* MgIn8 (I4/mmm): r²SCAN heat of formation 0.0 eV atom⁻¹
* MnCo5Ga4 (P4/mmm): r²SCAN shear elastic modulus 92 GPa, Young's modulus 236 GPa
* Hf6NiGa2 (P-62m): r²SCAN heat of formation -0.4 eV atom⁻¹
* CoInGe (Pnma): r²SCAN mean atomic volume 16 A^3/atom
* PbMg2Cl6 (P-31m): HSE06 computed Eg (direct) 5.27 eV, computed band gap including spin-orbit coupling 4.21 eV
* Ti3SnO (Pm-3m): r²SCAN mass density 6.21 g/cm³, decomposition energy ΔEd (compound minus competing phases) 92 meV/atom, atomisation energy per atom 5.30 eV atom⁻¹, density of states at the Fermi energy 0.74 per eV per atom
* Cu12SnVAs2S16 (I-42m): r²SCAN shear elastic modulus 29 GPa, Young's modulus 79 GPa
* Rh2FeSn (I4/mmm): OFR2 max. atomic moment 3.20 μ_B, μ0M 0.79 T, Fermi-level spin polarization magnitude 21 %, E(lowest non-FM order) − E(FM) 92 meV per magnetic atom; vs experiment: saturation moment per atom 0.925 μB
* AgGa(SeO4)2 (R-3), (11-26) surface: r2SCAN+rVV10 (remark: perhaps lowered by a distortion) γ_surf 0.6 J m⁻²
* CoC6O2N6H8 (C2/m): r2SCAN+rVV10 (remark: the magnetic order is undecided) magnetization M 0.1 μB/atom
* hR24-tungsten triboride: r²SCAN mean atomic volume 9 A^3/atom
* Nd2LuOs2 (Immm): r²SCAN mass density 11.55 g/cm³, decomposition energy ΔEd (compound minus competing phases) 118 meV/atom, density of states at the Fermi energy 0.57 per eV per atom
* half-Heusler LiMgP (F-43m): a learned potential, at 300 K with vibrations, on a structure that the potential relaxed and DFT didn't MLIP atomic volume at 300 K with phonon contributions 17.97 A^3/atom
* Sc3GaO6 (R-3): derived from G0W0 from HSE06 one-shot GW bandgap correction ΔEg on top of HSE06 1.32 eV
* NaGdTi2O6 (Pmn2_1): r2SCAN+U mass density 5.55 g/cm³, decomposition energy ΔEd (compound minus competing phases) 26 meV/atom
* ordered Hg0.25Zn0.75Te (Pmn2_1), (210) surface: r²SCAN γ_surf 0.2 J m⁻²
* Mn2FeGa (Imm2): r²SCAN heat of formation -0.1 eV atom⁻¹
* KBiP2S6 (P2_1): r2SCAN+rVV10 mass density 3.49 g/cm³, decomposition energy ΔEd (compound minus competing phases) -24 meV/atom, atomisation energy per atom 3.54 eV atom⁻¹
* NiRh2Se4 (C2/m): r²SCAN bulk elastic modulus 78 GPa
* magnesite (magnesium carbonate) (R-3c): r2SCAN+rVV10 mass density 3.05 g/cm³, decomposition energy ΔEd (compound minus competing phases) -178 meV/atom, atomisation energy per atom 5.87 eV atom⁻¹; vs experiment: density 3.04 g/cm³ (298 K), cohesive energy 2707.7 kJ/mol (298.15 K, atomisation enthalpy at 298 K)
* Ir4CuGa3 (I4/mmm), (116) surface: r²SCAN electron work function 4.9 eV
* Sc6Ni2Ru (Immm): r²SCAN mean atomic volume 19 A^3/atom
* Mg2CdSe3 (Cc): the Wannier-Mott model (on r2SCAN's masses and permittivity) (remark: by the Wannier-Mott model) binding energy of the lowest-lying singlet exciton with one-shot GW energies 0.081 eV
* TlBi2F7 (Cmmm): r2SCAN+rVV10 magnetization M 0.0 μB/atom